Q: What does r2SCAN+D3(BJ) give for trigonal ordered Ti0.8Zr0.2S2 (P-3m1, no. 164)?
A: The density is 3.380 g/cm³, the mean distance to the nearest neighbour is 2.448 Å, the lattice constant a is 3.464 Å, the lattice constant c is 28.53 Å and the mean distance from the S site to its 3 nearest neighbours is 2.448 Å.

Q: What does DFT (LDA) give for monoclinic RuWMoO8 (Cm, no. 8)?
A: The calculated band gap is 0.00 eV.

Q: What does revM06 give for tetragonal BaLa2FeS5 (I4/mcm, no. 140) (moments aligned ferromagnetically)?
A: The largest spin moment on one atom is 3.525 μB.

Q: What does DFT-PBEsol give for Cs2AuSb (Cmcm)?
A: The volume is 40.4 Å³/atom.

Q: What does DFT-r2SCAN give for TiCu2Al (P63/mmc) (+1.5% biaxial strain in the (0001) plane)?
A: The lattice constant a is 4.170 Å, the lattice constant c is 7.542 Å, the density is 5.907 g/cm³, the mean distance to the nearest neighbour is 2.482 Å, the shortest distance from Al to its first shell of neighbours is 2.498 Å and the longest distance from Al to its first shell of neighbours is 2.498 Å.

Task: estimate the DFT-PBEsol result for Mn7InN2 (P4/mmm) (remark: doubtful).
Answer: density of states within about 0.2 eV of the Fermi level 0.921 states/eV per atom, spin polarisation near the Fermi level -33.20 % and largest spin moment on one atom 2.330 μB

Q: What does r2SCAN+SOC give for orthorhombic BaSrAu3Pb4As (Pmm2, no. 25)?
A: The formation energy is -0.45 eV/atom.

Q: What does MACE-MPA-0 (machine-learned potential) give for cubic PtCuGaCd (F-43m, no. 216)?
A: The volume is 15.8 Å³/atom.

Task: estimate the r2SCAN+D3(BJ) result for 2H-NbS2 (initial structure trigonal prismatic 2H).
Answer: formation energy -1.28 eV/atom
In the lab, NbS2 (phase not stated) shows a formation enthalpy of -356 kJ/mol, or -1.23 eV/atom (298.15 K).

Task: estimate the QSGW result for wurtzite ZnS (P63mc).
Answer: calculated smallest direct gap 4.369 eV
When ZnS (P63mc) is measured, the band gap is 3.91 eV (2H, 2 K, gap at Gamma).

Q: What does DFT-PBEsol give for La2InO2 (I4/mmm)?
A: The formation energy is -2.44 eV/atom.

Task: estimate the DFT-PBEsol result for Ba5SrTi4O14 (Amm2) (at 3 GPa).
Answer: electron effective mass 0.60 m_e

Task: estimate the DFT-r2SCAN result for monoclinic Li2HgSnSSe3 (Cm, no. 8).
Answer: hole mass (harmonic mean over directions) 0.459 m_e

Task: estimate the DFT-r2SCAN result for rhombohedral Si7C5Ge2 (R3m, no. 160) (under 4 GPa).
Answer: calculated band gap 0.00 eV

Q: What does SevenNet-0 (machine-learned potential) give for Pt6Se (R-3m)?
A: The elastic constant C11 is 152.5 GPa, the elastic constant C12 is 270.6 GPa, the elastic constant C13 is 141.3 GPa, the elastic constant C33 is 185.5 GPa and the elastic constant C44 is -24.07 GPa.

Task: estimate the HISS result for tetragonal Nb3VRh4 (I4/mmm, no. 139).
Answer: calculated band gap 0.00 eV

Q: What does SevenNet-0 (machine-learned potential) give for tetragonal BeMg3Te4 (P-4m2, no. 115)?
A: The bulk modulus is 43 GPa.

Q: What does PET-OMat-S (machine-learned potential) give for MnCo2Ni (P4/mmm)?
A: The elastic constant C44 is 125.2 GPa, the Poisson's ratio (Hill average) is 0.235, the longitudinal speed of sound in a polycrystal is 4.903 km/s, the transverse speed of sound in a polycrystal is 2.887 km/s and the elastic Debye temperature is 426.6 K.

Q: What does optB88-vdW give for orthorhombic HfZr2Ni4Ge4 (Immm, no. 71) (ε_[100] = +1%, uniaxial)?
A: The density of states within about 0.4 eV of the Fermi level is 0.443 states/eV per atom.

Q: What does DFT-HSE06 give for triclinic CrPtF6 (P-1, no. 2) (same cell size and shape as CuPtF6)?
A: The magnetic moment is 0.25 μB/atom.

Q: What does AM05 give for cubic PdSe2 (under 6 GPa)?
A: The density of states within about 0.4 eV of the Fermi level is 0.541 states/eV per atom.

Q: What does DFT-PBEsol give for trigonal LaAu2CdGa2 (P-3m1, no. 164)?
A: The density of states within about 0.2 eV of the Fermi level is 0.510 states/eV per atom.

Q: What does DFT-r2SCAN give for UAu2 (Cmmm)?
A: The density of states within about 0.4 eV of the Fermi level is 0.880 states/eV per atom and the largest spin moment on one atom is 2.609 μB.
When UAu2 (P6/mmm) is measured, the ordered moment is 1 μB (for U, 2 K, magnetometry and neutron diffraction).

Q: What does HSE06+D3 give for monoclinic C6H18SSi2 (C2/c, no. 15) (under 8 GPa)?
A: The electron effective mass is 0.60 m_e.

Q: What does rVV10 give for monoclinic C6H2F4O2 (P2_1/c, no. 14) (+2% (010) biaxial strain)?
A: The volume is 10.5 Å³/atom.

Task: estimate the vdW-DF-cx result for orthorhombic Ti2Ag (Cmcm, no. 63).
Answer: calculated band gap 0.00 eV

Task: estimate the rSCAN result for orthorhombic Cu2BiSbS2Cl4 (Amm2, no. 38).
Answer: electron effective mass 0.46 m_e

Task: estimate the DFT-HSE06 result for orthorhombic Sb2InSn (Cmmm, no. 65).
Answer: volume 28.2 Å³/atom

Task: estimate the DFT-PBEsol result for tetragonal Sc2PtCu2 (I4/mmm, no. 139).
Answer: density of states within about 0.2 eV of the Fermi level 0.382 states/eV per atom

Task: estimate the rev-vdW-DF2 result for tetragonal SiH8 (I-4m2, no. 119) (under 1 GPa) (remark: doubtful).
Answer: electron effective mass 0.75 m_e

Q: What does DFT-PBEsol give for tetragonal ordered Ba0.5Sr0.5Ca2PBi (I4mm, no. 107) (remark: without LO-TO splitting)?
A: The highest zone-center phonon is 335 cm-1.

Q: What does DFT-r2SCAN give for rhombohedral GaS (R-3m, no. 166) (ε_[11-20] = -1.2%, uniaxial)?
A: The electron effective mass is 0.53 m_e.